Calculated properties

| crystal | symmetry | measured | functional | cell volume per atom [Å³ per atom] |
|---|---|---|---|---|
| La4InGe2 | I-42d | - | DFT (r2SCAN) | 30.8 |
| monoclinic Rb3K2TlBr6 | No. 12 | - | r2SCAN+rVV10 | 37.6 |
| tetragonal YRu2Ge2 | No. 139 | volume 17.56 Å³/atom (diffraction) | DFT (r2SCAN) | 17.6 |
| tetragonal BaRh2InGa | No. 129 | - | DFT (r2SCAN) | 21.6 |
| orthorhombic BaPrAgSe2S | No. 63 | - | r2SCAN+rVV10 | 27.0 |
| orthorhombic BaRh2Bi2 | No. 70 | - | r2SCAN+rVV10 | 26.2 |
| Y6Sb3PSe2 | C2/m | - | r2SCAN+rVV10 | 26.4 |
| tetragonal Sc2Pt4ZnSi3 | No. 115 | - | DFT (r2SCAN) | 16.4 |